Simulation summary

| Crystal | Space group | System | Functional | Remark | Result | lab value |
|---|---|---|---|---|---|---|
| Sc4IrBi2 | I4/mcm | (100) surface, 11.0 Å film | r2SCAN meta-GGA | - | surface energy 1.14 J/m2 | - |
| Ag4Al3 | Cm, No. 8 | - | r2SCAN meta-GGA | - | volume 16.5 Å³/atom | - |
| K2I3Br | C2/m, No. 12 | - | r2SCAN meta-GGA | doubtful | hole mass (harmonic mean over directions) 3.676 m_e | - |
| (010) In3Ga2PSb4 surface | Imm2, No. 44 | t_film = 8.8 Å | DFT (PBEsol) | - | electron affinity 4.39 eV | - |
| Mg2NbRh4In | P4/mmm, No. 123 | substitutional Ge on the In site, 1-in-4 replacement | HSE06 hybrid DFT | - | density of states within about 0.4 eV of the Fermi level 0.252 states/eV per atom | - |
| Hf3Au5 | P4/mmm | neutral Au vacancy (site 3 of 3), 32-atom cell | DFT (PBEsol) | - | density of states within about 0.4 eV of the Fermi level 0.548 states/eV per atom | - |
| Ni3Fe | P4/mmm, No. 123 | - | PBEsol+DMFT | - | largest lasting moment of a d shell in the paramagnet 2.131 μB; largest instantaneous moment of a d shell 2.542 μB | - |
| Ba2Pt2In | C2/c | (010) surface, 9.3 Å film | r2SCAN+D3(BJ)-ATM | - | work function 2.64 eV | - |
| IrBr3 | C2/m, No. 12 | - | rev-vdW-DF2 | - | volume 26.8 Å³/atom | volume = 25.96 Å³/atom (diffraction) |
| Pd4In3Al | P4/mmm, No. 123 | - | N12 | doubtful | density of states within about 0.4 eV of the Fermi level 0.317 states/eV per atom | - |
| Ti5Ru4Ga | P4/mmm | - | PET-OMat-S (machine-learned potential) | without LO-TO splitting | top optical phonon 345 cm-1 | - |
| (110) Fe5Pt3PdNi surface | P4mm, No. 99 | t_film = 5.6 Å | r2SCAN meta-GGA | - | net moment 1.87 μB/atom | - |
| ZrTiI5Br | Cm, No. 8 | - | optB88-vdW | - | density of states within about 0.4 eV of the Fermi level 0.498 states/eV per atom; spin polarisation near the Fermi level 51.14 %; energy of mixing from Zr2I5Br and Ti2I5Br in the Amm2 structure -8.495 meV/atom | - |
| (101) CaCo2Sn2 surface | I4/mmm, No. 139 | t_film = 3.9 Å | r2SCAN meta-GGA | - | mean distance to the nearest neighbour 2.595 Å; distance between the film's outermost nuclei 3.372 Å; shortest distance between two atoms 2.453 Å | - |
| V6MoRu | P4/mmm, No. 123 | - | HSE06 hybrid DFT | - | density of states within about 0.4 eV of the Fermi level 0.807 states/eV per atom | - |
| Au2GeSb | R-3m, No. 166 | neutral Ge on the Sb site, 28-atom supercell, referenced to the pure elements | r2SCAN+rVV10 | - | defect formation energy 0.43 eV | - |
| YScMn2CSi2 | Cm, No. 8 | - | DFT (PBEsol) | - | volume 14.4 Å³/atom | - |
| BaPtBiO6 | P312, No. 149 | substitutional N on the O site, 1-in-18 replacement | r2SCAN meta-GGA | - | density of states within about 0.4 eV of the Fermi level 0.518 states/eV per atom | - |
| ScTa2Ga4 | - | (101) slab, approximately 13 Å thick, indexed in the ordered unit cell, with Al on the outermost Ga sites | r2SCAN meta-GGA | - | calculated band gap 0.00 eV | - |
| Ti6Al2P | P-62m, No. 189 | - | PBEsol+DMFT | - | largest lasting moment of a d shell in the paramagnet 0.175 μB; largest instantaneous moment of a d shell 1.665 μB; mass enhancement of the quasiparticles 1.222 | - |
| Ca2PtP | - | (010) slab, around 9 Å in thickness, indices relative to the ordered structure's axes | HSE06 hybrid DFT | - | calculated band gap 0.00 eV | - |
| (010) CdHgS2 surface | Pmc21, No. 26 | t_film = 7.2 Å | HSE06 hybrid DFT | - | ionization energy 6.38 eV | - |
| YMn2Ge2 | I4/mmm, No. 139 | neutral Y self-interstitial, 25-atom host supercell | HISS | - | density of states within about 0.4 eV of the Fermi level 0.260 states/eV per atom; spin polarisation near the Fermi level -36.32 %; net spin moment of the cell 38.11 μB; largest spin moment on one atom 4.110 μB | - |
| ZrTa3Al2C2 | P3m1 | (11-20) surface, 6.2 Å film | r2SCAN meta-GGA | - | calculated band gap 0.00 eV | - |
| CuNO3 | R-3c, No. 167 | substitutional Si on the N site, 1-in-8 replacement | MACE-MPA-0 (machine-learned potential) | - | substitution energy -6.70 eV | - |
| (001) Ag4Cu surface | Cmcm, No. 63 | t_film = 4.0 Å | HSE06 hybrid DFT | doubtful: it includes the strain energy of another functional's geometry | surface energy 0.91 J/m2 | - |
| (11-20) NbCu2 surface | P6/mmm, No. 191 | t_film = 8.5 Å | HSE06 hybrid DFT | doubtful: it includes the strain energy of another functional's geometry | surface energy 2.27 J/m2 | - |
| CoSn2 | I4/mcm | - | MVS | - | density of states within about 0.4 eV of the Fermi level 0.493 states/eV per atom | - |
| (001) Au8InSn2 surface | C2/m, No. 12 | t_film = 12.9 Å | vdW-DF | - | density of states within about 0.2 eV of the Fermi level 0.290 states/eV per atom | - |
| SiBiTe3 | - | neutral Te on the Bi site in a sheet, 30-atom supercell, referenced to the pure elements | DFT (PBEsol) | doubtful | defect formation energy 1.61 eV | - |
| (110) Zr2VN2 surface | C2/m, No. 12 | t_film = 8.2 Å | HSE06 hybrid DFT | - | work function 2.80 eV | - |
| Sr2SnI6 | R-3m, No. 166 | - | DFT-LDA | - | calculated widest gap near the Fermi level 1.791 eV; calculated gap between filled and empty levels 1.791 eV | - |